Computed values

| Crystal | Symmetry | Case | Functional | Remark | Result | observed |
|---|---|---|---|---|---|---|
| Ba2N2F | C2/c | +1% biaxial strain in the (001) plane | r2SCAN | - | density of states within about 0.2 eV of the Fermi energy 0.374 states/eV per atom; strain energy 0.814 meV atom⁻¹; avg. in-plane stress (+ = tension) 0.592 GPa | - |
| CdZn6S7 | R3m | - | rMS-RPBEl | - | calculated E_g 2.00 eV | - |
| InSiS3 | P-31m | - | rVV10 | - | B_0 35 GPa | - |
| RuAl4 | P-6m2 | on the lattice of AgAl4 | HSE06 | - | density of states within about 0.2 eV of the Fermi energy 0.381 states/eV per atom | - |
| PbGe8Si3 | P3m1 | - | PBEsol | - | wavenumber of the lowest-lying optical phonon at the Brillouin zone centre (negative if imaginary) 29.00 cm-1 | - |
| SrZnOTe | P6_3mc | -1.5% biaxial strain in the (10-10) plane | PBEsol | - | strain energy 2.876 meV atom⁻¹; avg. in-plane stress (+ = tension) -1.373 GPa | - |
| Sc5AlN6 | P2/m | - | r2SCAN | doubtful | electron band mass 0.26 mₑ | - |
| SrZrN2 | R-3m | +3.6% biaxial strain in the (0001) plane | PBEsol | - | strain energy 39.66 meV atom⁻¹; avg. in-plane stress (+ = tension) 11.79 GPa | - |
| Al2Zr2Zn | I4/mmm | - | LDA | - | volume per atom 17.4 Å³/atom | - |
| Y2SSe2 | R-3m | - | r2SCAN | - | m_h* (harmonic average over directions) 1.010 mₑ | - |
| Sr3InO | Pm-3m | - | AM05 | - | B_0 41 GPa | - |
| NaLi2BiI6 | R3 | - | PBEsol | - | volume per atom 34.4 Å³/atom | - |
| SrMg2P2O8 | R-3 | - | r²SCAN+D3(BJ) | - | volume per atom 11.0 Å³/atom | - |
| MoP | P-6m2 | +2% biaxial strain in the (11-20) plane, other dimensions held | r²SCAN+rVV10 | - | density of states within about 0.2 eV of the Fermi energy 0.388 states/eV per atom; Fermi-surface average of v_F 6.200 10⁵ m/s; free-carrier plasma energy averaged over all directions 5.345 eV; directionally averaged resistivity–mean free path product 11.77 10⁻¹⁶ Ω m²; strain energy 20.50 meV atom⁻¹; avg. in-plane stress (+ = tension) 10.92 GPa | - |
| AgCuZnSiS4 | I-4 | - | r2SCAN | - | volume per atom 19.3 Å³/atom | - |
| Cs2TlInCl4 | P2/m | on the lattice of Cs2TlInBr4 | PET-OMat-S (machine-learned potential) | - | wavenumber of the lowest-lying optical phonon at the Brillouin zone centre (negative if imaginary) -45.10 cm-1 | - |
| PbCdSnTe3 | P3m1 | - | PET-OMAD-S (machine-learned potential) | - | volume per atom 30.3 Å³/atom | - |
| Nb2Ni | Fmmm | - | HSEsol | - | volume per atom 14.9 Å³/atom | - |
| Y2Co2In | Immm | - | r2SCAN | without LO-TO splitting | highest-frequency Γ mode without LO–TO splitting 274 cm-1 | - |
| tetragonal LaOF | - | - | r²SCAN+D3(BJ) | - | maximum zone-centre vibrational frequency of the computational cell 541.3 cm-1 | - |
| Pt3Se4Te2 | P-3m1 | - | r²SCAN+rVV10 | without LO-TO splitting | highest-frequency Γ mode without LO–TO splitting 221 cm-1 | - |
| ZnO | P3m1 | - | HSE06 | - | calculated E_g 2.46 eV | ZnO (wurtzite, P63mc): band gap = 3.37 eV (bulk) |
| KAuSe2 | P4/mbm | - | LDA | - | volume per atom 25.2 Å³/atom | volume = 27.16 Å³/atom (diffraction) |
| CdAlSbSe | R3m | -3.6% biaxial strain in the (0001) plane, other dimensions held | PBEsol | - | calculated direct band gap 0.418 eV | - |
| PtNiSe4 | P2/m | on the lattice of PtNiS4 | r²SCAN+D3(BJ) | - | nearest-neighbor distance averaged over all atoms 2.368 angstrom; mean Se-site bond distance (CN = 3) 2.401 angstrom | - |
| Au2CuSn | R3m | -1% biaxial strain in the (10-10) plane | SG4 | - | volume per atom 18.3 Å³/atom | - |
| InGa4P3As2 | R3m | - | PBEsol | - | m_h* (harmonic average over directions) 0.143 mₑ; Hill-averaged shear modulus G_H 43.26 GPa; modulus of elasticity (Hill average) 108.6 GPa; elastic constant C11 138.0 GPa; elastic constant C12 44.27 GPa | - |
| Cs4Sn3PbSb4 | P3m1 | -1.6% biaxial strain in the (10-10) plane | HSE06 | - | calculated E_g 0.49 eV | - |
| In4Al2As3Sb3 | P3m1 | on the lattice of In4Al2P3Sb3 | MACE-MPA-0 (machine-learned potential) | without LO-TO splitting | highest-frequency Γ mode without LO–TO splitting 346 cm-1 | - |
| Cs2InAs | Amm2 | - | PET-MAD-S 1.6 (machine-learned potential) | - | formation energy per atom -0.45 eV per atom | - |
| In4AlAs4Sb | R3m | - | optB88-vdW | doubtful: it includes the strain energy of another functional's geometry | formation energy per atom -0.21 eV per atom | - |
| C40 VSi2 | P6_422 | - | PET-OMat-S (machine-learned potential) | - | formation energy per atom -0.48 eV per atom | formation enthalpy = -30 kcal/mol (298 K) |